Formula & Symmetry & Case & Theory & V/N [Å³/atom] & expt. \\
\hline
orthorhombic MoZrTa$_2$Si$_2$ & Fmm2 & - & DFT (LDA) & 15.8 & - \\
tetragonal AuZn$_2$Ga & P4/mmm & - & hybrid DFT (HSE06) & 16.2 & - \\
TiSiC2 & P-4m2 & +2% uniaxial strain along [001] & MACE-MPA-0 (machine-learned potential) & 11.9 & - \\
hexagonal Al$_4$SiC$_4$ & - & +1.5% equibiaxial strain in (0001) & DFT (r2SCAN) & 11.5 & unstrained Al4SiC4 (P63mc): volume = 11.20 Å³/atom (298 K, diffraction) \\
monoclinic TaIr$_2$ & P2/m & - & BEEF-vdW & 15.6 & - \\
trigonal PbRuTeO$_6$ & P312 & -2% equibiaxial strain in (0001) & hybrid DFT (HSE06) & 14.0 & - \\
tetragonal Ti$_8$Mo$_2$NiPt & I4/mmm & - & hybrid DFT (HSE06) & 15.6 & - \\
rhombohedral V$_4$Nb & R$\bar{3}$m & under 12 GPa & PET-OMAD-S (machine-learned potential) & 13.0 & - \\
L12 CrNi3 & Pm-3m & - & MS-PBEl & 10.9 & - \\
Sc2GeSe4 & Fd-3m & - & DFT (LDA) & 24.3 & - \\
TlCu3SeS & C2/m & - & PET-OMat-S (machine-learned potential) & 19.3 & - \\
MoW3 & Immm & +1% biaxial strain in the (010) plane & EAM (force field) & 16.1 & - \\